Calculated properties

## Y2Ni15Cu2 [R-3m]
r2SCAN results
cell volume per atom: 12.3 Å³/atom

## As1 Cu1 Pd1 Sb1 Sr1 [P4/nmm, tetragonal]
r2SCAN results
cell volume per atom: 21.3 Å³/atom

## KAsBr3 [C2/m]
r2SCAN+rVV10 results
cell volume per atom: 37.7 Å³/atom

## Ba1 Bi3 Mg1 [Pbcm, orthorhombic]
r2SCAN+rVV10 results
cell volume per atom: 33.3 Å³/atom

## Bi1 In1 Te1 [Pnma, orthorhombic]
r2SCAN+rVV10 results
cell volume per atom: 34.5 Å³/atom

## KC6HO4Cl2·2H2O [P21/c]
r2SCAN+rVV10 results
cell volume per atom: 11.4 Å³/atom
observed: volume = 12.23 Å³/atom (293 K, diffraction)

## In4 Sc1 Y5 [P4/mmm, tetragonal]
r2SCAN results
cell volume per atom: 27.1 Å³/atom

## YCrB4-type YbAlB4
r2SCAN results
cell volume per atom: 9.9 Å³/atom
observed: volume = 9.93 Å³/atom (298 K, diffraction)

## UON [Pnma]
r2SCAN results
cell volume per atom: 12.8 Å³/atom

## Na1 O8 Se2 Tl3 [P-3m1, trigonal]
r2SCAN results
cell volume per atom: 17.0 Å³/atom

## Fe2 Rh3 [P-3m1, trigonal]
r2SCAN results
cell volume per atom: 13.6 Å³/atom

## Au2 In4 Pd3 [C2/m, monoclinic]
r2SCAN results
cell volume per atom: 18.7 Å³/atom

## Ni2 Si1 Y5 [I4/mcm, tetragonal]
r2SCAN results
cell volume per atom: 23.1 Å³/atom

## Ba1 P2 Pt1 [Cm, monoclinic]
r2SCAN results
cell volume per atom: 24.0 Å³/atom

## Au1 K2 Rb3 Sb2 [R-3m, rhombohedral]
r2SCAN+rVV10 results
cell volume per atom: 37.7 Å³/atom

## C12H20CuN12Na2O18 [P-1, triclinic]
r2SCAN+rVV10 results
cell volume per atom: 9.1 Å³/atom

## In2 Mn1 Pd3 [P4/mmm, tetragonal]
r2SCAN results
cell volume per atom: 16.6 Å³/atom

## Co2 Ni1 Pd6 [Fmmm, orthorhombic]
r2SCAN results
cell volume per atom: 13.8 Å³/atom

## LaAuZnP2 [P3m1]
r2SCAN results
cell volume per atom: 20.8 Å³/atom

## Cu2Zn3Ga [C2/m]
r2SCAN results
cell volume per atom: 13.6 Å³/atom

## Al2 O1 P2 Rb2 [C2/m, monoclinic]
r2SCAN results
cell volume per atom: 22.6 Å³/atom

## ZnMnHfS4 [Imma]
r2SCAN results
cell volume per atom: 20.2 Å³/atom

## Cs3CrSe2S2 [Fmm2]
r2SCAN+rVV10 results
cell volume per atom: 36.1 Å³/atom

## ytterbium tribromide [R-3, rhombohedral]
r2SCAN+rVV10 results
cell volume per atom: 32.6 Å³/atom

## F6 Fr3 Mn1 [I4/mmm, tetragonal]
r2SCAN+U results
cell volume per atom: 22.4 Å³/atom

## Nb14RuIr [Cmmm]
r2SCAN results
cell volume per atom: 17.4 Å³/atom

## Ag4 Al7 [Cm, monoclinic]
r2SCAN results
cell volume per atom: 16.5 Å³/atom

## Cs3HoY2Se6 [C2/m]
r2SCAN+rVV10 results
cell volume per atom: 31.8 Å³/atom

## Al1 Ca2 [I4/mmm, tetragonal]
r2SCAN results
cell volume per atom: 31.2 Å³/atom

## Ca3 Fr2 I8 [C2/m, monoclinic]
r2SCAN+rVV10 results
cell volume per atom: 50.2 Å³/atom

## C3 Ga3 Nb4 Ta2 [C2/c, monoclinic]
r2SCAN results
cell volume per atom: 14.4 Å³/atom

## NbHPo2 [R3m]
r2SCAN+rVV10 results
cell volume per atom: 22.0 Å³/atom